crystal  symmetry  case  method  calculated minimum direct band gap [eV]  lab value
BiSbSe₂Te  R3m  -  HSE06@PBE  0.965  BiSbSe2Te (tetradymite solid solution, R-3m): band gap = 0.3 eV (77 K, scanning tunneling spectroscopy)
1T-SnSe₂  P-3m1  sheet, 2 layers thick  PBE+D3(BJ)  0.924  bulk SnSe2 (P-3m1): smallest direct gap = 1.62 eV (optical measurement)